First-principles data

| Crystal | Symmetry | System | measured | Functional | Volume per atom [Å³ per atom] |
|---|---|---|---|---|---|
| B2 Br5 Cl1 | #6 | - | - | PET-MAD-S 1.6+D3(BJ) (machine-learned potential) | 29.3 |
| Cd1 O3 Zr1 | #62 | 10 GPa | - | HSE | 12.0 |
| Cu2 O2 Sr1 | #141 | +1.5% isotropic strain within the (100) plane | - | GGA-PBEsol | 14.5 |
| coesite (SiO2) | - | - | volume 11.38 Å³/atom (diffraction) | SevenNet-0 (machine-learned potential) | 11.9 |
| C4 Hf1 Mo1 Ti2 | #12 | -0.75% isotropic strain within the (001) plane | - | GGA-PBEsol | 10.4 |
| I2 Zr1 | #148 | - | I2 Zr1 (P21/m): volume 31.61 Å³/atom (diffraction) | rev-vdW-DF2 | 33.5 |
| Ag2 Al7 Ca2 La1 | #166 | - | - | GGA-PBEsol | 20.2 |
| As4 Be1 Sn2 Zn1 | #82 | - | - | r²SCAN | 23.7 |
| Ag3 Cu1 Hg2 S8 Si2 | #1 | 1.5 GPa | - | PET-MAD-S 1.6 (machine-learned potential) | 21.1 |
| C4 Cl4 S3 | #2 | +0.75% isotropic strain within the (001) plane | unstrained C4 Cl4 S3 (P-1): volume 21.18 Å³/atom (180 K, diffraction) | r2SCAN+D3(BJ) | 21.0 |
| MoSe2 | C2/m | at 1.5 GPa | - | optPBE-vdW | 21.1 |
| MgCu4Sn | F-43m | -2.25% uniaxial strain along [001] | - | r²SCAN | 14.1 |